Within SevenNet-l3i5 (machine-learned potential), Cu$_{2}$HgSiSSe$_{3}$ (space group Cm, No. 8) is found to have a modulus of rigidity (Hill average) of 20.13 GPa, an isotropic Young's modulus in the Voigt–Reuss–Hill (VRH) scheme of 54.26 GPa, a polycrystalline Poisson's ratio ν (Hill average) of 0.348, a polycrystalline longitudinal elastic wave velocity v$_{l}$ of 3.857 km s⁻¹, a polycrystalline transverse sound velocity of 1.864 km s⁻¹ and a Debye temperature derived from elastic moduli of 221.3 K.
Sc$_{4}$ZrPd$_{5}$ (space group P4/mmm, No. 123) was studied in BLYP, where its calculated VBM–CBM gap equals 0.00 eV.
a (11$\bar{2}$0)-oriented V$_{4}$ZnAlC$_{2}$ surface (space group P$\bar{6}$m2, No. 187) (5.8-Å-thick slab) was studied in r2SCAN+D3(BJ), where its E$_{vac}$ − E$_{F}$ equals 3.67 eV.
A neutral Ga vacancy (V$_\text{Ga}$) (site 2 of 3) in In$_{4}$Ga$_{3}$AlP$_{8}$ (space group Pm, No. 6) (supercell size: 32 atoms) was studied in r2SCAN+D3(BJ)-ATM (remark: doubtful: the moment doesn't fit the electron count, so bands are partly filled on this k-mesh), where its total magnetization of the cell equals 0.815 μ_B and its maximum local spin moment equals 0.133 μ_B.
Within DFT-PBEsol, a (010)-oriented Sc$_{6}$O$_{5}$ surface (space group C2/m, No. 12) (4.7-Å-thick slab) is found to have an E$_{vac}$ − E$_{F}$ of 2.88 eV.
Within DFT-PBEsol, a neutral Mn antisite on the Co site (Mn$_\text{Co}$) in HfNbMnCo (space group F$\bar{4}$3m, No. 216) (32-atom simulation cell, with respect to the elemental phases) is found to have an energy of formation of -0.05 eV.
Co at the Ni position (Co$_\text{Ni}$) in PtNi$_{3}$ (space group P6$_{3}$/mmc, No. 194) (site fraction 1/18) was studied in DFT-PBEsol, where its electronic DOS in a window of about ±0.4 eV centered on the Fermi energy equals 1.553 states/eV per atom, its spin polarization near the Fermi level equals -58.76 %, its total magnetization of the cell equals 15.99 μ_B and its maximum local spin moment equals 1.926 μ_B.
Within DFT-r2SCAN, the (010) surface of Rb2CaSn2Se4 (space group C2/m) (4.2 Å film) is found to have an electron affinity χ of 3.29 eV.
Within r2SCAN+D3(BJ), a neutral S vacancy (V$_\text{S}$) (site 1 of 7) in HfZr$_{3}$S$_{7}$Se (space group P3m1, No. 156) (supercell size: 36 atoms) is found to have an average displacement of first-nearest-neighbor atoms away from the defect site of 0.344 Å and a maximum atomic displacement in the host lattice of 0.362 Å.
Within DFT-PBEsol, NaLiBe$_{2}$P$_{2}$ (space group P$\bar{3}$m1, No. 164) is found to have a lattice parameter a of 3.642 Å, a length of lattice vector c of 7.910 Å, a density of 2.009 g/cm^3, a mean nearest-neighbor separation of 2.358 Å and a shortest interatomic distance of 2.104 Å.
Within DFT-PBEsol, a neutral Y vacancy (V$_\text{Y}$) in Y$_{2}$MnIr$_{4}$Si$_{3}$ (space group P$\bar{4}$m2, No. 115) (30-atom simulation cell, with respect to the elemental phases) (remark: not the ground state) is found to have an energy of formation of 4.77 eV.
a (10$\bar{1}$0)-oriented ScRuSi surface (space group P$\bar{6}$2m, No. 189) (17.8-Å-thick slab) was studied in r2SCAN+SOC, where its calculated VBM–CBM gap equals 0.00 eV. In the lab, bulk ScRuSi (Pnma) shows a band gap of 0 eV (a metal, no gap).
Within HSEsol, MgV$_{4}$GaC$_{2}$ (space group P$\bar{6}$m2, No. 187) is found to have a calculated VBM–CBM gap of 0.00 eV.
Within N12, a film with its surfaces parallel to the (001) planes of HfIn$_{2}$ (thickness ~13 Å, Zn replacing the outermost In atoms) is found to have an E$_{vac}$ − E$_{F}$ of 3.69 eV.
NiGaF$_{6}$ (space group R$\bar{3}$, No. 148) was studied in DFT-PBEsol, where its magnetization M equals 0.12 Bohr magnetons per atom.
a (010)-oriented UCoGe surface (space group Pnma, No. 62) (8.7-Å-thick slab) was studied in DFT-PBEsol, where its electronic DOS in a window of about ±0.2 eV centered on the Fermi energy equals 1.532 states/eV per atom, its spin polarization near the Fermi level equals 55.03 % and its maximum local spin moment equals 1.087 μ_B.
A film with its surfaces parallel to the (10$\bar{1}$1) planes of Ti$_{2}$Ta (thickness ~9 Å, Sc replacing the outermost Ti atoms) was studied in DFT-PBEsol, where its electronic DOS in a window of about ±0.2 eV centered on the Fermi energy equals 1.460 states/eV per atom.
Within SevenNet-0 (machine-learned potential), a (0001)-oriented Ca$_{4}$Ag$_{2}$Ga surface (space group R$\bar{3}$m, No. 166) (8.3-Å-thick slab) is found to have a surface formation energy of 0.27 J m-2.
Within DFT (LDA), a (001)-oriented MnZrS$_{3}$ surface (space group P2$_{1}$/m, No. 11) (14.4-Å-thick slab) is found to have an E$_{vac}$ − E$_{F}$ of 5.33 eV.
ordered MoP$_{0.75}$As$_{1.25}$ (space group Cm, No. 8) was studied in DFT-HSE06, where its electronic DOS in a window of about ±0.4 eV centered on the Fermi energy equals 0.204 states/eV per atom.
Within PET-MAD-S 1.6 (machine-learned potential), a neutral Ge antisite on the Al site (Ge$_\text{Al}$) (11-fold site) in PdAl$_{6}$Ge$_{2}$ (space group P31m, No. 157) (27-atom simulation cell, with respect to the elemental phases) is found to have an energy of formation of 0.53 eV.
Within DFT-HSE06, alpha-SnF2 (space group C2/c) is found to have a calculated widest gap in the density of states around E$_{F}$ of 4.087 eV and a calculated ε(lowest unoccupied) − ε(highest occupied) of 4.087 eV.
Within DFT-PBEsol, a (101) film of Sc5Cu4Al (about 13 Å thick ({510} on the underlying cubic axes)) is found to have an E$_{vac}$ − E$_{F}$ of 3.66 eV.
Within DFT-PBEsol, Cu$_{4}$SnSiSe$_{2}$Te$_{4}$ (space group Cm, No. 8) is found to have a reflectivity R(λ = 589 nm) of 35.78 %, a RI at 589 nm of 3.409, an imaginary refractive index (589 nm) of 1.339, a RI at 193 nm of 1.693 and an imaginary refractive index (193 nm) of 2.312.
A neutral Pd vacancy (V$_\text{Pd}$) in antiperovskite Co$_{3}$PdN (supercell size: 40 atoms) was studied in DFT-PBEsol, where its electronic DOS in a window of about ±0.4 eV centered on the Fermi energy equals 1.113 states/eV per atom, its spin polarization near the Fermi level equals -54.67 %, its total magnetization of the cell equals 38.98 μ_B and its maximum local spin moment equals 1.501 μ_B.
a (110)-oriented B2 uranium arsenide surface (12.2-Å-thick slab) was studied in DFT-PBEsol (remark: doubtful: the result may have an error that comes from the set-up or the analysis), where its maximum local spin moment equals 2.242 μ_B.
Within DFT-r2SCAN, a (100)-oriented MgYSc surface (space group P4/nmm, No. 129) (8.4-Å-thick slab) is found to have a mean nearest-neighbor separation of 3.179 Å, a film thickness measured between the outermost atomic centers of 6.899 Å and a shortest interatomic distance of 3.045 Å.
Cd5S2Se3 (space group R3m) was studied in HISS, where its calculated VBM–CBM gap equals 1.92 eV.
A neutral Sc vacancy (V$_\text{Sc}$) in Ba$_{3}$Sc$_{2}$WO$_{9}$ (space group P$\bar{3}$m1, No. 164) (supercell size: 30 atoms) was studied in DFT-r2SCAN, where its total magnetization of the cell equals 3 μ_B and its maximum local spin moment equals 0.747 μ_B.
Within PBEsol+SOC, zinc-blende CdS (space group F-43m) is found to have a calculated widest gap in the density of states around E$_{F}$ of 0.938 eV and a calculated ε(lowest unoccupied) − ε(highest occupied) of 0.938 eV. Experiment gives it a band gap of 2.5 eV (β, zincblende).
Ni at the Rh position (Ni$_\text{Rh}$) in BaRh$_{2}$P$_{2}$ (space group I4/mmm, No. 139) (site fraction 1/10) was studied in N12, where its electronic DOS in a window of about ±0.4 eV centered on the Fermi energy equals 0.690 states/eV per atom.
Within DFT-r2SCAN, a (110)-oriented CuBiSF$_{2}$ surface (space group Cmcm, No. 63) (7.3-Å-thick slab) is found to have an E$_{vac}$ − E$_{VBM}$ of 5.66 eV.